Task: estimate the DFT-LDA result for wurtzite zinc selenide.
Answer: volume 21.7 Å³/atom
When it is measured, the volume is 22.39 Å³/atom (diffraction).

Task: estimate the SevenNet-l3i5 (machine-learned potential) result for VNbC₂ [R3̄m].
Answer: volume 10.3 Å³/atom

Q: What does PET-MAD-S 1.6 (machine-learned potential) give for palladium(II) selenide [P6₃/mmc]?
A: The volume is 18.5 Å³/atom.
In experiments on PdSe (P42/mbc), the volume is 19.50 Å³/atom (153 K, diffraction).

Task: estimate the PET-MAD-S 1.6 (machine-learned potential) result for alpha-cesium chloride [Pm3̄m] (+1.5% (111) biaxial strain).
Answer: volume 36.2 Å³/atom
Experiment gives unstrained CsCl (Pm-3m) a volume of 35.04 Å³/atom (diffraction).

Task: estimate the MACE-MPA-0 (machine-learned potential) result for Cd₄SSeTe₂ [P3m1] (-0.75% (0001) biaxial strain).
Answer: volume 32.2 Å³/atom

Q: What does DFT (PBE) give for SrSc₂HfO₆ [P4/mmm]?
A: The volume is 12.8 Å³/atom.

Q: What does Stillinger-Weber (force field) give for zinc-blende HgSe [F-43m]?
A: The volume is 28.1 Å³/atom.
When it is measured, the volume is 27.98 Å³/atom (diffraction).

Q: What does DFT (PBE) give for BaTiO3 [Amm2] (-1% biaxial strain in the (010) plane)?
A: The volume is 13.5 Å³/atom.
As measured, unstrained BaTiO3 (Amm2) has a volume of 12.87 Å³/atom (diffraction).

Task: estimate the DFT (PBEsol) result for TaTiWMo [Pmmn] (-1.5% uniaxial strain along [100]).
Answer: volume 15.9 Å³/atom

Q: What does DFT (PBEsol) give for wurtzite aluminum antimonide (+2% (101̄0) biaxial strain)?
A: The volume is 29.9 Å³/atom.
Experimentally, unstrained AlSb (F-43m) has a volume of 28.86 Å³/atom (diffraction).

Q: What does PET-OMat-S+D3(BJ) (machine-learned potential) give for BaCu₂PBr [I4mm]?
A: The volume is 22.6 Å³/atom.

Task: estimate the r2SCAN+SOC result for TiTaC2 [Pmmn] (+2.4% uniaxial strain along [100]).
Answer: volume 10.8 Å³/atom

Q: What does DFT-LDA give for In₄Se₃S [Pm3̄m] (+1.5% axial strain in the [111] direction)?
A: The volume is 23.4 Å³/atom.

Q: What does DFT (PBEsol) give for MgCoO2 [R-3m]?
A: The volume is 9.2 Å³/atom.

Task: estimate the DFT (PBEsol) result for Au₂ZnO₄ [I4₁/amd].
Answer: volume 14.1 Å³/atom

Task: estimate the DFT (PBEsol) result for PtNi₅Al₂ [R3̄m] (4 GPa).
Answer: volume 11.5 Å³/atom

Q: What does DFT (PBEsol) give for K₂Li₂AsBr [R3m] (0.5 GPa)?
A: The volume is 31.5 Å³/atom.

Task: estimate the non-SCC DFTB (tight binding) result for SiC [P3m1].
Answer: volume 10.5 Å³/atom
In experiments on SiC (R3m), the volume is 10.36 Å³/atom (diffraction).

Task: estimate the r2SCAN+D3(BJ) result for CSi₃O₈ [C2/m].
Answer: volume 7.5 Å³/atom

Q: What does r2SCAN+D3(BJ) give for pyrite-type ruthenium disulfide (relaxed from P1)?
A: The volume is 14.7 Å³/atom.
In experiments on it, the volume is 14.72 Å³/atom (diffraction).

Q: What does SevenNet-0 (machine-learned potential) give for Zr₂Ti₂VN₅ [R3̄m] (-0.8% (0001) biaxial strain)?
A: The volume is 10.6 Å³/atom.

Q: What does SevenNet-0 (machine-learned potential) give for cubic antiperovskite Mn₃InC?
A: The volume is 12.3 Å³/atom.

Q: What does PBE+D3(BJ) give for FeNbAs₂Cl₂ [P6̄m2] (+2% (0001) biaxial strain)?
A: The volume is 18.1 Å³/atom.

Task: estimate the BLYP result for CsCl-type HfIr.
Answer: volume 18.4 Å³/atom